Calculated properties

Crystal	Space group	System	measured	Method	Remark	Highest zone-center phonon frequency [cm-1]
CuNi3	Pm-3m	at 4 GPa	-	MACE-MPA-0 (machine-learned potential)	without LO-TO splitting	275
ordered AlSe$_{0.5}$S$_{0.5}$	#186	-	-	PET-MAD-S 1.6+D3(BJ) (machine-learned potential)	without LO-TO splitting	454
Cu2InAlSe4	P-3m1	-	-	PBEsol	without LO-TO splitting	351
β-tin Si	-	+1.5% [110] uniaxial strain	unstrained Si (diamond, Fd-3m): highest zone-centre phonon 520.2 cm⁻¹ (single crystal, 298 K, Raman scattering)	MACE-MPA-0 (machine-learned potential)	without LO-TO splitting	248
LaSm	#221	-	-	SevenNet-0 (machine-learned potential)	without LO-TO splitting	67
LaAu$_{3}$	#123	-	-	PBEsol	without LO-TO splitting	138
Cd$_{2}$Zr	#139	biaxially strained by +1.5% in the (001) plane	-	PBEsol	without LO-TO splitting	153
ordered Rb$_{0.5}$K$_{0.5}$ZnF$_{3}$	#225	-	-	PBE	without LO-TO splitting	476
Ta3SbO10	Pmm2	-	-	PET-OMat-S (machine-learned potential)	without LO-TO splitting	852
C15 Zn$_{2}$Hf	-	-	-	PBEsol	without LO-TO splitting	251
ZrPbCa$_{2}$O$_{6}$	#225	constrained to the Sr$_{2}$PbZrO$_{6}$ lattice	-	PBEsol	without LO-TO splitting	800
HfCl$_{4}$	#13	-	-	PET-OMAD-S+D3(BJ) (machine-learned potential)	without LO-TO splitting	388
hexagonal MoP	-	biaxially strained by -3% in the (10-10) plane	unstrained MoP (P-6m2): highest zone-centre phonon 409 cm⁻¹ (single crystal, Raman at room temperature)	r²SCAN	without LO-TO splitting	437
Ca$_{3}$PCl$_{3}$	#221	-	-	PBEsol	without LO-TO splitting	276
YOCl	#129	-	-	PBEsol	without LO-TO splitting	521
NiRu$_{3}$	#187	biaxially strained by +1% in the (0001) plane	-	PBE	without LO-TO splitting	268